- molybdenum sulfide selenide in #164: HSE06 theoretical least direct gap 1.99 eV
- cadmium tin phosphide chalcopyrite: HSE06 theoretical least direct gap 1.17 eV, density 4.77 g/cm³, energy above competing phases -17 meV/atom; vs measured: band gap = 1.17 eV, density = 4.85 g/cm³ (chalcopyrite, 298 K, X-ray)
- BaAgSb in P63/mmc: HSE06 theoretical least direct gap 1.09 eV
- In4RbBr5 in #166: HSE06 theoretical least direct gap 2.08 eV
- K2Be2TeS4 in Cmcm: HSE06 theoretical least direct gap 2.53 eV
- ThLaN2Cl in #156: r2SCAN theoretical least direct gap 2.03 eV
- TiO(C2O4) in Imm2: r²SCAN+rVV10 theoretical least direct gap 3.35 eV
- Cs2TlIrBr6 in Fm-3m: HSE06 theoretical least direct gap 2.85 eV, theoretical band gap with spin-orbit coupling 2.33 eV